Simulation summary

With r²SCAN+rVV10, we obtain for a neutral H interstitial in Co9B2Ge4 (I-42m) (30-atom cell, from the pure elements) (remark: doubtful: it includes the strain energy of another functional's geometry) a formation enthalpy of 0.1 eV.
Calculations on a neutral In-site vacancy (site 2 of 3) in Au4BiIn7 (P-43m) (24-atom supercell, elemental reference states) with DFT-r2SCAN yield a formation enthalpy of 1.0 eV.
With PET-OMAD-S (machine-learned potential), we obtain for a neutral Ga vacancy (site 2 of 3) in Y2RuIr3Ga4 (P-4m2) (30-atom cell, from the pure elements) a formation enthalpy of 1.0 eV.
Calculations on Cd2MgSTe2 (P3m1) with DFT-PBEsol yield a heat of formation of -0.6 eV atom⁻¹.
Calculations on a neutral Al vacancy in Co3Ga2Al (P4/mmm) (24-atom cell, from the pure elements) with SevenNet-0 (machine-learned potential) yield a formation enthalpy of 3.2 eV.
Calculations on a (100) surface slab of AsPdRh (~8 Å thick, indexed on the ordered crystal's axes) with DFT-PBEsol yield a cell length a of 3.853 Å, a cell parameter along the b axis of 6.133 Å, an average distance from each atom to its closest neighbor of 2.409 Å and a thickness between the outermost atoms of 5.892 Å.
With DFT-r2SCAN, we obtain for the (010) surface of CaAgSb (Pnma) (6.8 Å film) an ionisation energy of 4.3 eV.
Calculations on Ga3NPSb(0 1 0) surface (Cm) (film 3.7 angstroms in thickness) with HISS (remark: doubtful: it includes the strain energy of another functional's geometry) yield a surface energy per unit area of 0.4 J m-2.
Calculations on the neutral Se self-interstitial in PS3Se4Y8 (R-3m) (32-atom simulation cell) with r²SCAN+SOC yield a DOS near EF (about ±0.4 eV) of 0.346 states/eV per atom.
With DFT-HSE06, we obtain for a neutral Sn-site vacancy in As4BeSn2Zn (I-42m) (32-atom simulation cell) a calculated largest spacing between adjacent energy levels near the Fermi level of 0.277 eV and a calculated HOMO-LUMO gap of 0.000 eV.
Calculations on the (010) surface of Ta4TiC5 (Immm) (6.6 Å film) with DFT-r2SCAN yield an electron work function of 3.4 eV.
With DFT-HSE06, we obtain for a Br-on-O substitution in 3R-copper indium oxide (1 of 14 replaced) (remark: doubtful: it includes the strain energy of another functional's geometry) a substitution energy E_sub of 4.2 eV.
With HSE03, we obtain for a N-on-B substitution in BPt3 (P2221) (1 of 8 replaced) a DOS near EF (about ±0.4 eV) of 0.367 states/eV per atom.
With DFT-r2SCAN, we obtain for the (100) surface of Pd2Al (Pnma) (10.8 Å film) an electron work function of 4.3 eV.
With r²SCAN+D3(BJ), we obtain for Cd2HgS2Se(0 1 0) surface (Imm2) (film 6.3 angstroms in thickness) a surface energy per unit area of 0.5 J m-2.
With PBEsol+D3(BJ), we obtain for Bi2Sb4SeTe8 (C2/m) (remark: doubtful: the gap is so narrow that the bands may be crossed or inverted) a calculated minimum direct band gap of 0.086 eV.
With DFT (LDA), we obtain for BaNi3(11-20) surface (R-3m) (film 6.1 angstroms in thickness) a DOS near EF (about ±0.2 eV) of 1.457 states/eV per atom, a near-EF spin polarization of -52.09 % and a maximum site-projected spin moment of 0.522 Bohr magnetons.
With DFT-HSE06, we obtain for the neutral Si self-interstitial in LaO8Si2Ta (I-4) (24-atom simulation cell) a calculated HOMO-LUMO gap of 2.051 eV, a total magnetization of the cell of 0.000 Bohr magnetons and a maximum site-projected spin moment of 0.511 Bohr magnetons.
Calculations on a Hf-on-Mn substitution in Ga4Mn (R-3m) (1 of 6 replaced) with DFT-r2SCAN (remark: doubtful: it includes the strain energy of another functional's geometry) yield a substitution energy E_sub of 1.3 eV.
With PET-OMat-S (machine-learned potential), we obtain for a Ge-on-Cr substitution in CrIr3 (Pm-3m) (1 of 8 replaced) a substitution energy E_sub of 0.8 eV.
With MACE-MPA-0 (machine-learned potential), we obtain for Ga substituting for Si (site 2 of 2) in W2TiSi2C5 (P3m1) (1 in 8) a substitution energy E_sub of 1.3 eV.
With vdW-DF2, we obtain for a Fe-on-Zn substitution in stannite CZGeSe (1 of 4 replaced) a substitution energy E_sub of 0.9 eV.
With MACE-MPA-0 (machine-learned potential), we obtain for MoNbW2 (Immm) a VRH shear modulus G of 119.8 GPa, a Young's modulus (Voigt–Reuss–Hill average) of 319.1 GPa, a polycrystalline Poisson's ratio ν (Hill average) of 0.331, a polycrystalline P-wave velocity of 5.819 km s⁻¹, a polycrystalline shear wave velocity of 2.922 km s⁻¹ and an elastic-constant Debye temperature TD of 383.6 K.
Calculations on BaHf4S8 (R-3m) with rev-vdW-DF2 yield a DOS near EF (about ±0.4 eV) of 0.328 states/eV per atom.
In experiments on WTe2 (1T' monolayer, Pmn21), the band gap is 0.06 eV (monolayer, film, doped, ARPES). Calculations on WTe2 (P-6m2) with DFT-r2SCAN yield a calculated E_gap of 1.1 eV.
With DFT-r2SCAN, we obtain for an Al-on-Mg substitution in CuMgY (Pbcm) (1 of 8 replaced) a DOS near EF (about ±0.4 eV) of 0.630 states/eV per atom.
Calculations on CaNb2O6Sr(1 0 0) surface (I-42m) (film 11.2 angstroms in thickness) with r²SCAN+rVV10 yield an electron work function of 2.6 eV.
With BEEF-vdW, we obtain for quaternary Heusler CrFeCoGe (F-43m) (remark: doubtful: it includes the strain energy of another functional's geometry) a heat of formation of 0.0 eV atom⁻¹.
Calculations on AuIr2Si2(1 0 1) surface (I4/mmm) (film 6.9 angstroms in thickness) with BEEF-vdW yield an electron work function of 4.7 eV.
Calculations on a free-standing 2D crystal of Pt3S2Se8Ta2 (C2/m) (1-layer slab) with rVV10 yield an electron work function of 5.3 eV.
Calculations on a Sb-on-Pt substitution in a sheet of HfPtS6Sn (1 of 4 replaced) with WC (remark: doubtful) yield an electron work function of 5.8 eV.
With r²SCAN+rVV10, we obtain for MnRhSe4 (P2/m) a net spin moment of 0.5 μB/atom.